DFT results

* MgZrIrIn in F-43m, -1.5% equibiaxial strain in (001): r2SCAN theoretical direct band gap 1.514 eV
* cadmium hafnate (CdHfO3) in R-3, +2.4% biaxial strain parallel to (10-10), zero out-of-plane strain: HSE06 theoretical direct band gap 4.357 eV, strain energy 14.69 meV atom⁻¹, average of the two in-plane principal stresses (tension taken as positive) 7.026 GPa
* Ga3Al3TeSe2S3 in P31m, -1% equibiaxial strain in (0001): HSE06+D3(BJ) theoretical direct band gap 2.190 eV, strain energy 1.901 meV atom⁻¹, average of the two in-plane principal stresses (tension taken as positive) -1.331 GPa
* AlB4N5 in I-4m2: r2SCAN theoretical direct band gap 4.283 eV
* diantimony pentaselenide (Sb2Se5) in Fdd2: optB88-vdW theoretical direct band gap 1.459 eV
* Li4AuCl3 in Pm-3m: HSE06 theoretical direct band gap 4.251 eV
* LiRbNa2Se2 in P4mm: PBEsol theoretical direct band gap 1.661 eV
* rock-salt silver monochloride in Fm-3m, +1.6% strain along the [111] axis, no transverse cell relaxation: rSCAN theoretical direct band gap 3.410 eV [experimental value: unstrained AgCl (Fm-3m): smallest direct gap = 5.1 eV (roughly, at an unstated temperature, from the absorption edge)]